{"formula": "Sr16Mn7RuMo8O48", "sg": "P-1", "xc": "r2SCAN+U", "density [g/cm³]": 5.57, "energy above competing phases [meV/atom]": 10}
{"formula": "AuSc7Mo12O48", "sg": "P1", "xc": "DFT-HSE06", "computed least direct gap [eV]": 3.25}
{"formula": "ilmenite-type ZnSnO3", "lab value": "optical gap 3.7 eV (at an unstated temperature, by optical absorption)", "xc": "optB86b-vdW", "computed band gap [eV]": 1.43}
{"formula": "BaAl2Sb2O7", "sg": "R32", "xc": "DFT-r2SCAN", "energy of formation [eV/atom]": -2.55}